tetragonal BaTiO3 (uniaxial [001] strain of +0.5%) was studied in rigid-ion Morse (force field) (remark: doubtful), where its lowest zone-center optical phonon frequency (negative if imaginary) equals 191.1 1/cm.
Within SevenNet-0 (machine-learned potential), CdZn9 (Amm2) (+1.5% biaxial strain in the (001) plane, other dimensions held) (remark: doubtful: it relaxed to a cell whose proportions differ from the given one's by over 8%) is found to have an E_strained − E_unstrained of 3.034 meV/atom and a mean in-plane normal stress in the tension-positive convention of 1.910 GPa.
Within DFT-PBE, Ti3WO8 (P1) is found to have a maximum site-projected spin moment of 0.393 μ_B.
Experiment gives AlPO4 (P3121) a volume of 12.86 Å³/atom (diffraction). AlPO4 (Pnma) was studied in DFT-r2SCAN, where its average volume per atom equals 9.8 Å^3/atom.
Ce2BiAlO6 (P4/mmm) was studied in DFT-PBE (remark: doubtful: it includes the strain energy of another functional's geometry), where its E_f equals -2.24 eV atom⁻¹.
Within DFT (LDA), PbSnCSe (R3m) is found to have a computed smallest valence-to-conduction band gap at the same k-point of 0.479 eV.
NaPb (P4/mmm) was studied in LDA+SOC, where its average DOS within approximately ±0.2 eV of the Fermi level equals 0.482 states/eV per atom.
Within optB88-vdW, BiSbSeTe2 (R3m) is found to have a computed smallest valence-to-conduction band gap at the same k-point of 0.157 eV.
HfTa2C2Si (P-3m1) (at 2.5 GPa) was studied in MACE-MPA-0 (machine-learned potential), where its average volume per atom equals 13.4 Å^3/atom.
full-Heusler VMn2Al was studied in BLYP (remark: doubtful), where its average volume per atom equals 12.7 Å^3/atom.
ZrNF (F-43m) was studied in DFT-r2SCAN, where its bulk modulus B0 equals 218 GPa.
CuInAsCl (I2_12_12_1) (biaxially strained by +2% in the (100) plane) was studied in DFT (LDA) (remark: doubtful), where its average DOS within approximately ±0.2 eV of the Fermi level equals 0.030 states/eV per atom.